DFT results

Formula & Space group & System & Method & Remark & Result & experiment \\
\hline
RbScTl2I6 & R3 & Pb substituting for Tl (site 1 of 2), 1 in 6 & MS0 & - & calculated maximum gap around the Fermi energy 2.522 eV; calculated energy separation between the highest filled and lowest empty states 0.000 eV & - \\
ordered Hf$_{0.75}$Zr$_{0.25}$S$_{1.75}$Se$_{0.25}$ & Pm & - & mBEEF & - & calculated maximum gap around the Fermi energy 1.256 eV; calculated energy separation between the highest filled and lowest empty states 1.256 eV & - \\
HgZnTe2 & C222 & - & HSE06 & - & calculated maximum gap around the Fermi energy 0.972 eV; calculated energy separation between the highest filled and lowest empty states 0.972 eV & - \\
sodium monouranate & Pbam & Sr substitutional on Na, 1 in 8 & PBEsol & - & calculated maximum gap around the Fermi energy 1.946 eV; calculated energy separation between the highest filled and lowest empty states 0.000 eV & - \\
AlB$_3$P$_3$As & Pm & - & HSE06 & - & calculated maximum gap around the Fermi energy 0.959 eV; calculated energy separation between the highest filled and lowest empty states 0.959 eV & - \\
InGa2P3 & Pmn21 & - & OFR2 & - & calculated maximum gap around the Fermi energy 1.307 eV; calculated energy separation between the highest filled and lowest empty states 1.307 eV & - \\
cubic barium stannate & - & Cu substitutional on Sn, 1 in 7 & HSE06 & doubtful & calculated maximum gap around the Fermi energy 1.406 eV & undoped BaSnO3 (cubic perovskite, Pm-3m): band gap = 2.95 eV (single crystal, optical transmission) \\
Pb$_4$Cd$_3$SeTe$_6$ & C2/m & Sn substitutional on Pb (next to 2 Se and 4 Te), 12.5% Sn & HSE06 & - & calculated maximum gap around the Fermi energy 0.307 eV; calculated energy separation between the highest filled and lowest empty states 0.307 eV & - \\
B1 cadmium sulfide & - & - & HSE06 & - & calculated maximum gap around the Fermi energy 1.239 eV; calculated energy separation between the highest filled and lowest empty states 1.239 eV & CdS (hexagonal (greenockite)): band gap = 2.42 eV (direct) \\
Ca$_2$SnS$_4$ & Pbam & neutral S antisite on the Sn site, 28-atom cell & DD-PBE0 & - & calculated maximum gap around the Fermi energy 2.034 eV; calculated energy separation between the highest filled and lowest empty states 2.034 eV & undoped Ca2SnS4 (orthorhombic): band gap = 2.32 eV \\
CsTaI$_6$ & C2/c & - & HSE06 & - & calculated maximum gap around the Fermi energy 1.796 eV; calculated energy separation between the highest filled and lowest empty states 1.796 eV & - \\
Ba2LaNbO6 & C2/m & Sr substituting for Ba, 1 in 6 & HSE06 & - & calculated maximum gap around the Fermi energy 4.654 eV; calculated energy separation between the highest filled and lowest empty states 4.654 eV & - \\
Hg$_5$Zn$_2$Se$_7$ & P1 & As substitutional on Se (site 2 of 4), 1 in 14 & HSE06 & - & calculated maximum gap around the Fermi energy 0.273 eV; calculated energy separation between the highest filled and lowest empty states 0.000 eV & - \\
lithium oxide & P4$_2$/mnm & P substitutional on O, 1 in 8 & LDA & - & calculated maximum gap around the Fermi energy 1.319 eV; calculated energy separation between the highest filled and lowest empty states 0.000 eV & undoped Li2O (Fm-3m): band gap = 8.0 eV (single crystal) \\
Ca$_4$AsS$_2$Cl & I4/mmm & P substitutional on As, 1 in 4 & B3PW91 & - & calculated maximum gap around the Fermi energy 2.648 eV; calculated energy separation between the highest filled and lowest empty states 2.648 eV & - \\
corundum-type In2O3 & R-3c & Lu substituting for In, 1 in 12 & PBEsol & - & calculated maximum gap around the Fermi energy 1.303 eV; calculated energy separation between the highest filled and lowest empty states 1.303 eV & undoped In2O3 (corundum type, R-3c): band gap = 3.0 eV (approximate) \\